Calculated properties

- AuInTe₂(001) surface (I-42m, no. 121): r2SCAN+rVV10 γ_surf 0.20 J m⁻²
- CrB-type NbB(131) surface: r2SCAN+rVV10 γ_surf 3.66 J m⁻²
- Hf₃InC₂ MAX phase: r²SCAN surface energy for the energetically favored orientation and termination 1.26 J m⁻², WF of the most easily formed facet in its most stable termination 4.22 eV
- chalcopyrite MgSnAs₂: r2SCAN+rVV10 G-modulus 25 GPa, modulus of elasticity in tension 64 GPa
- AlVO₃ (R-3, no. 148): r2SCAN+rVV10 m*_DOS,e 7.75 mₑ, DOS effective mass md* for holes 5.97 mₑ, minimum energy separation to the next conduction band for states near the CBM 0.21 eV, lightest principal electron mass 3.72 mₑ, heaviest principal electron mass 16.55 mₑ, splitting between the spin-up and spin-down conduction band minima 0.00 eV
- Zr₂TaC₂(10-1) surface (C2/c, no. 15): r²SCAN γ_surf 1.99 J m⁻²
- Sc₃Ga₅O₁₂ (Cm, no. 8): r²SCAN crystal density 4.89 g cm⁻³, energy relative to competing phases 11 meV atom⁻¹, E_coh per atom 5.76 eV per atom
- BaMgPF (P4/nmm, no. 129): PBE0 volume per atom 22.1 Å³/atom
- AgAlO₂ (Pna2₁, no. 33): r2SCANh computed Eg 2.13 eV; vs experiment: band gap 2.95 eV (powder)
- ilmenite MgTiO₃(10-14) surface: r2SCAN+rVV10 γ_surf 1.35 J m⁻²
- BaSrCeBiO6 (P-1): HSE06 computed Eg 1.23 eV
- Zr₄PdGa (P4/mcc, no. 124): r²SCAN G-modulus 35 GPa, modulus of elasticity in tension 97 GPa
- Zr₂GaN (P6₃/mmc, no. 194): HSE06 volume per atom 16.0 Å³/atom
- MgSbF₅ (P2₁/c, no. 14): HSE06 volume per atom 14.1 Å³/atom
- Ca₂CdP₂ (Cmc2₁, no. 36): r2SCAN+rVV10 G-modulus 35 GPa, modulus of elasticity in tension 86 GPa
- CaO(100) surface, sites: 1: the study of adsorption in the RPA (on RPBE's orbitals and r2SCAN's structures) ΔE_F* (RPA) 1.16 eV